PBEsol predicts that InAlO3 (space group P63/mmc) (at 4.5 GPa) has an a of 3.232 Å, a lattice constant c of 11.82 Å, a density of 5.894 g cm⁻³, a mean NN distance of 1.926 Å, a shortest O–X distance (X in the first shell) of 1.866 Å and a longest O bond length in the first coordination shell of 1.869 Å.
EAM (force field) predicts that B2 nickel monoaluminide has a volume per atom of 13.3 A^3/atom. As measured, it has a volume of 11.96 Å³/atom (diffraction).